First-principles data

MgCd₂Se₂Te (Imm2) by HSE06 -> average volume per atom 30.2 Å3/atom
L12 MnNi₃, (001) biaxial strain, ε = +0.8% by MACE-MPA-0 (machine-learned potential) -> average volume per atom 11.5 Å3/atom [observed: unstrained MnNi3 (Pm-3m): volume 11.60 Å³/atom (diffraction)]
OsSi4P4 (P1) by r2SCAN -> average volume per atom 16.9 Å3/atom
Cs₂GeCl₅Br (I4mm), +1.6% uniaxial deformation along [110] by PET-OMat-S (machine-learned potential) -> average volume per atom 34.2 Å3/atom
Al₅AsSb₄ (R3m) by HSE06 -> average volume per atom 28.0 Å3/atom
GaAl₅P₃As₃ (Pmm2) by PBEsol -> average volume per atom 21.6 Å3/atom
Nb₃Bi (Pm3̄n) by PET-OMAD-S (machine-learned potential) -> average volume per atom 18.7 Å3/atom
HfSn2S6 (R-3), at 1.5 GPa by optB86b-vdW -> average volume per atom 22.0 Å3/atom
Ti2NbZn (I4/mmm) by LDA -> average volume per atom 15.5 Å3/atom
BaSrAuZn (R3m) by SevenNet-l3i5 (machine-learned potential) -> average volume per atom 38.8 Å3/atom
LaAg₂Al₂ (I4/mmm), (110) biaxial strain, ε = +0.75% by PET-MAD-S 1.6 (machine-learned potential) (remark: doubtful: it relaxed to a cell whose proportions differ from the given one's by over 8%) -> average volume per atom 21.3 Å3/atom
MgRh₅ (R32), (0001) biaxial strain, ε = +1.2% by PBEsol -> average volume per atom 14.0 Å3/atom
SnGe₂Si (Pmm2) by r2SCAN -> average volume per atom 24.9 Å3/atom
NaRhS₂ (P3̄m1) by PET-MAD-S 1.6 (machine-learned potential) -> average volume per atom 17.7 Å3/atom
Ge₅Sn (I4̄m2) by GFN1-xTB (tight binding) -> average volume per atom 25.5 Å3/atom
FeRuGa₆ (Pmn2₁) by PET-OMat-S+D3(BJ) (machine-learned potential) -> average volume per atom 16.6 Å3/atom
MoVB₄ (P6/mmm) by r2SCAN -> average volume per atom 8.2 Å3/atom
Li₄SrP₂ (R3̄m) by BEEF-vdW -> average volume per atom 17.7 Å3/atom
GaPbIO6 (P312) by BLYP -> average volume per atom 14.9 Å3/atom
V3Ag (Cmmm) by LDA -> average volume per atom 13.5 Å3/atom
WAlSe₄ (C2/m) by GAM -> average volume per atom 23.5 Å3/atom
BeZn₄Se₃Te₂ (Imm2) by PET-OMat-S (machine-learned potential) -> average volume per atom 24.6 Å3/atom
InGa5As3Sb3 (P3m1), +1.6% biaxial strain in the (0001) plane by N12 -> average volume per atom 27.2 Å3/atom
monoclinic NiP₂ by r2SCAN -> average volume per atom 14.6 Å3/atom [observed: volume 14.50 Å³/atom (diffraction)]